Within PBEsol, TiWRu6Al4 in Pmma (2 + 2 superlattice) is found to have a formation energy from the elements of -0.59 eV/atom.

RuWO4 in P-421m, #113 (2 + 2 superlattice) was studied in PBEsol, where its formation energy from the elements equals -1.69 eV/atom.

U2BiSbTe2 in P-4m2, #115 (1 + 1 superlattice) was studied in HSE06 (remark: doubtful: it includes the strain energy of another functional's geometry), where its formation energy from the elements equals -1.06 eV/atom.

SnGeSe4 in P2221 (2 + 2 superlattice) was studied in PBEsol, where its formation energy from the elements equals -0.24 eV/atom.

Within OFR2, Sc4RuCo in I422, #97 (remark: doubtful: it includes the strain energy of another functional's geometry) is found to have a formation energy from the elements of -0.33 eV/atom.

Within r2SCAN, TiCoPdIn in P4/nmm, #129 (remark: doubtful: it includes the strain energy of another functional's geometry) is found to have a formation energy from the elements of -0.44 eV/atom.

rock-salt InN in Fm-3m, #225 was studied in HSE06 (remark: doubtful: it includes the strain energy of another functional's geometry), where its formation energy from the elements equals 0.28 eV/atom. Experimentally, InN (wurtzite, P63mc) has a formation enthalpy of -4.6 kcal/mol, or -0.0997 eV/atom (298 K).

Within HSE06, TaOF2 in P4/mmm (remark: doubtful: it includes the strain energy of another functional's geometry) is found to have a formation energy from the elements of -2.81 eV/atom.

Within PBEsol, NbNi in P4/mmm, #123 is found to have a formation energy from the elements of -0.17 eV/atom. As measured, Nb6.5Ni6.5 (alloy, R-3m) has a formation enthalpy of -293.8 kJ/mol (calorimetry).

Within TM, BiSbO4 in I41/a is found to have a formation energy from the elements of -1.46 eV/atom.

Zn2Pt3 in R-3m, #166 was studied in PBEsol, where its formation energy from the elements equals -0.18 eV/atom.

Within r2SCAN, CoPb2 in I4/mcm is found to have a formation energy from the elements of 0.39 eV/atom.

CuAgAs2S2 in Pmc21, #26 (1 + 1 superlattice) was studied in PBEsol, where its formation energy from the elements equals -0.11 eV/atom.

Ta4MoWFe2 in P4/mmm, #123 (1 + 1 superlattice) was studied in MACE-MPA-0 (machine-learned potential), where its formation energy from the elements equals -0.15 eV/atom.

Within PBEsol+D3(BJ), Ba2Zn in I4/mmm, #139 (remark: doubtful: it includes the strain energy of another functional's geometry) is found to have a formation energy from the elements of -0.05 eV/atom.

A nanosheet of InSb2Te4 was studied in MACE-MPA-0 (machine-learned potential) (remark: doubtful: it includes the strain energy of another functional's geometry), where its formation energy from the elements equals -0.20 eV/atom.